formula	space group	system	method	remark	result	experiment
ZrAsSe	Immm, #71	-	r²SCAN+rVV10	-	net spin moment 0.0 Bohr magnetons per atom	-
Tl2Pb2Se3	C2/m	-	r²SCAN+rVV10	-	net spin moment 0.0 Bohr magnetons per atom	-
Pb5HfTi4O15	Cm, #8	-	r²SCAN+U	-	average volume per atom 13 Å³ per atom	-
TiSeCl	P2_1/m, #11	-	r²SCAN+rVV10	-	ΔHf -1.6 eV per atom	-
SrZnNi(PO4)2	P-1, #2	-	r²SCAN+U	-	calculated density 4.35 g cm⁻³; energy above the lowest-energy combination of other phases 3 meV/atom	-
Na2TiGeO5	P4/nmm	-	HSE06	-	average volume per atom 13 Å³ per atom	volume 12.71 Å³/atom (diffraction)
V3Si	P4_2/n, #86	-	r2SCAN	-	calculated density 5.62 g cm⁻³; energy above the lowest-energy combination of other phases 126 meV/atom; atomization energy per atom 5.05 eV per atom; electronic DOS g(EF) 0.66 per eV per atom	V3Si (cubic, Pm-3n): density 5.74 g/cm³
Ba2Y2O5	C2/m, #12	native O interstitial	r²SCAN, against HSE06's band edges	-	acceptor level above the VBM 1.97 eV; ionisation energy of the defect's deepest level with respect to the closer band edge 2.02 eV	-
moissanite-6H (SiC)	-	(10-11) slab	r2SCAN	may be polar	surface energy σ 3.5 J m⁻²	SiC (phase not stated): mean surface energy 2.8 J/m² (ceramic)
HfTi2C3	Immm, #71	isolated P solute atom	r2SCAN	-	solution energy of P -0.29 eV; P dissolution enthalpy under solute-saturated conditions 1.35 eV; P impurity relaxation volume Ω_rel 10.1 Å³	-
ScHf5N3	C2/m	-	r2SCAN	-	calculated density 11.76 g cm⁻³; energy above the lowest-energy combination of other phases 75 meV/atom; atomization energy per atom 6.93 eV per atom; electronic DOS g(EF) 0.37 per eV per atom	-
FePd2Au	P4/mmm, #123	(111) slab, slab: large	r2SCAN	-	Ead of H using r²SCAN -0.47 eV; ΔE_ads(CO) at the r²SCAN level -1.441 eV; r²SCAN adsorption energy difference ΔE_H − ΔE_CO 0.98 eV	-
Ba2MgB6O12	R-3, #148	-	r²SCAN+rVV10	-	shear modulus 37 GPa; modulus of elasticity 95 GPa	-
TiV3O9	C2/m, #12	-	r²SCAN+U	-	calculated electronic band gap 0.4 eV	-
FeGa3	P4_2/mnm, #136	interstitial Be	r2SCAN	may include the filling of a band	binding energy of a single interstitial Be atom -1.41 eV	-
HfCrSi	Pnma, #62	-	r2SCAN	-	mean E_vac for a set of vacancies 2.78 eV	-
ordered In0.0625Ga1.9375O3	P1, #1	(11-1) slab	r2SCAN	-	surface energy σ 1.5 J m⁻²	-
CsNdS2	P63/mmc	-	r2SCAN	-	ΔHf -2.1 eV per atom	-
NH4BAsO4F	Cc, #9	(010) slab	r²SCAN+rVV10	a learned potential puts a cut that couldn't be used 0.08 J/m² lower	electron affinity at the semilocal level 2.51 eV; IE (semilocal DFT) 7.98 eV	-
Sr4Ta2O9	P-3c1	compare: structure	PBEsol against the same structure relaxed again	-	PBEsol energy above the lower-energy polymorph reported for this attempt 37 meV/atom	-
Nb36MnSi23	Pmm2	-	PBEsol	-	bulk modulus 206 GPa	-
μ-Mo6Co7	-	-	r2SCAN	-	elongation ratio of the Wulff shape 1.02; ECS flatness 1; percentage of total facet area from the dominant form in the equilibrium morphology 22 %; average surface energy of the equilibrium crystal shape 2.92 J m⁻²; energy of formation of a 5 nm nanocrystal 0.371 eV per atom; Wulff shape sphericity Ψ 0.98	-
Mg2TaN3	Cmc2_1, #36	-	HSE06	-	calculated min. direct gap 4.40 eV; calculated density 5.71 g cm⁻³; energy above the lowest-energy combination of other phases 60 meV/atom	-
Pr3Re2O9	P-1, #2	(10-2) slab	r2SCAN	4f levels left out	electron affinity at the semilocal level 4.44 eV; IE (semilocal DFT) 4.85 eV	-